Crystal, Symmetry, System, observed, Functional, Average volume per atom [A^3/atom]
HfSiC2, P3m1, at 6 GPa, -, DFT-PBEsol, 12.5
hexagonal close-packed Os, -, -, volume = 13.99 Å³/atom (diffraction), DFT-PBEsol, 13.9
hcp Y, P6_3/mmc, "biaxial ε∥ = -1.5%, (11-20) plane", unstrained Y (P63/mmc): volume = 33.01 Å³/atom (diffraction), DFT-PBE, 32.4
scheelite-type SrMoO4, -, -, volume = 14.59 Å³/atom (diffraction), DFT (LDA), 13.7
wurtzite ZnS, -, at 5 gigapascals, ZnS (P63mc) at ambient pressure: volume = 19.81 Å³/atom (diffraction), Stillinger-Weber (force field), 18.9
quartz (SiO2), P3_121, "biaxial ε∥ = +1.5%, (0001) plane", "unstrained SiO2 (P3221): volume = 12.56 Å³/atom (298 K, diffraction)", PET-MAD-S 1.6 (machine-learned potential), 13.0
half-Heusler LiMgP, F-43m, -, -, PET-OMat-S (machine-learned potential), 18.0
LiScS2, R-3m, at 8 gigapascals, -, PET-OMat-S (machine-learned potential), 16.0
cubic CdF2, -, "biaxial ε∥ = +2.4%, (001) plane", unstrained CdF2 (Fm-3m): volume = 13.03 Å³/atom (diffraction), MS2, 13.6
NaLaS2, R-3m, -, -, PET-OMAD-S (machine-learned potential), 25.0
AlB2-type ZrB2, P6/mmm, -0.8% [11-20] uniaxial strain, unstrained ZrB2 (P6/mmm): volume = 10.18 Å³/atom (diffraction), DFT-r2SCAN, 10.2
MgAl2O4 spinel, Fd-3m, -, volume = 9.87 Å³/atom (diffraction), PET-OMat-S (machine-learned potential), 9.7